theta-alumina, (100) slab, thickness t = 11.5 Å | DFT-PBE | electron affinity: 2.56 eV; vs expt.: Al2O3 (phase not stated): electron affinity 1 eV
InGaS2 (space group R3m), sheet, 1 layer | PBE+D3(BJ) (remark: doubtful) | electron affinity: 4.24 eV
ordered Ge0.5Si0.5O2 (space group Cc, no. 9), (010) slab, thickness t = 13.3 Å | DFT-PBE | electron affinity: 4.79 eV
ordered GaAs0.5P0.5 (space group Cm, no. 8), (010) slab, thickness t = 5.9 Å | DFT-PBEsol | electron affinity: 4.59 eV
Ge2SSe (space group Pmc21), sheet, 2 layers | rVV10 (remark: doubtful) | electron affinity: 3.54 eV
beta-gallium nitride, (110) slab, thickness t = 11.1 Å | PBE0@PBE | electron affinity: 3.49 eV; vs expt.: GaN (P63mc): electron affinity 4.06 eV (approximate)
demicheleite-(I) (bismuth sulfoiodide) (space group Pnma, no. 62), (010) slab, thickness t = 8.3 Å | DFT (LDA) | electron affinity: 4.38 eV; vs expt.: BiSI (Pnma): electron affinity 4.3 eV (film, nanostructure, UPS ionisation energy minus optical gap)
rhombohedral bismuth selenide (space group R-3m, no. 166), sheet, 3 monolayers | PBEsol+D3(BJ) | electron affinity: 5.14 eV
Sn3S2Se4, sheet | DFT-HSE06 | electron affinity: 5.02 eV
CdSn2Te3 (space group P-3m1), (10-10) surface, 3.9 Å film | WC | electron affinity: 4.15 eV
ordered GaTe0.5Se0.5 (space group P63mc, no. 186), sheet, 4 monolayers | PBE+D3(BJ) (remark: doubtful) | electron affinity: 3.86 eV
ZnI2 (zinc iodide), point defect Br_I in a sheet, 1 out of 24 | DFT-HSE06 | electron affinity: 2.89 eV
Ga2NAs (space group R3m, no. 160), (11-20) slab, thickness t = 7.1 Å | DFT-PBE | electron affinity: 4.42 eV
HfO2 (hafnium oxide) (space group P42/nmc, no. 137), (100) slab, thickness t = 3.6 Å | DFT (LDA) | electron affinity: 2.66 eV; vs expt.: HfO2 (phase not stated): electron affinity 2.7 eV
InGa4AlN6 (space group Cm), (010) surface, 14.7 Å film | r2SCAN+D3(BJ)-ATM | electron affinity: 4.09 eV
ordered In0.5Ga0.5Sb (space group P3m1, no. 156), (11-20) slab, thickness t = 4.5 Å | DFT-PBEsol | electron affinity: 3.82 eV
InGaAlN3 (space group Cm), (010) surface, 4.9 Å film | HSE06@PBE | electron affinity: 4.00 eV
ordered In0.6Al0.4As (space group Imm2, no. 44), (100) slab, thickness t = 8.4 Å | DFT-PBEsol | electron affinity: 4.02 eV
ordered Hf0.5Zr0.5O2 (space group Pmmn, no. 59), (010) slab, thickness t = 3.6 Å | LAK | electron affinity: 2.24 eV
InSbSe3 (space group R3m), sheet, 2 layers | vdW-DF-cx (remark: doubtful) | electron affinity: 4.58 eV
In4P2AsSb (space group Cm), (010) surface, 6.4 Å film | DFT-PBE | electron affinity: 4.42 eV
Cd2ZnS2Se (space group Imm2, no. 44), (010) slab, thickness t = 18.2 Å | DFT-PBEsol | electron affinity: 4.44 eV
Ge3N4 (germanium nitride), (0001) film, thickness t ≈ 8 Å | DFT-r2SCAN | electron affinity: 5.15 eV
SnO2 (tin dioxide) (space group I4/m, no. 87), (100) slab, thickness t = 10.7 Å | DFT-PBEsol | electron affinity: 6.44 eV; vs expt.: SnO2 (P42/mnm): electron affinity 4.8 eV